Zn$_2$SnO$_4$ (zinc orthostannate) [Cmmm]; rSCAN; calculated band-gap energy 1.31 eV
Li2AuCu3 [P4/mmm]; WC; calculated band-gap energy 0.00 eV
BiPtTe [Pmn2$_1$]; BLYP; calculated band-gap energy 0.00 eV [experimental value: BiPtTe (pyrite type): band gap 0 eV (a metal, no gap)]
Ti$_2$GeN [R$\bar{3}$m]; vdW-DF3-opt2; calculated band-gap energy 0.00 eV
AlBN$_2$ [Pc], +1.5% uniaxial strain along [001], other dimensions held; r2SCAN+rVV10; calculated band-gap energy 3.16 eV
ZnSiAs$_2$ (zinc silicon arsenide) [R3m]; v2-sregTM; calculated band-gap energy 0.00 eV [experimental value: ZnSiAs2 (I-42d): band gap 1.7 eV]
HfCuLiBr$_6$ [R3]; PBEsol+U+D3(BJ); calculated band-gap energy 2.73 eV
AlPtAuMg [F$\bar{4}$3m]; DFT (r2SCAN); calculated band-gap energy 0.00 eV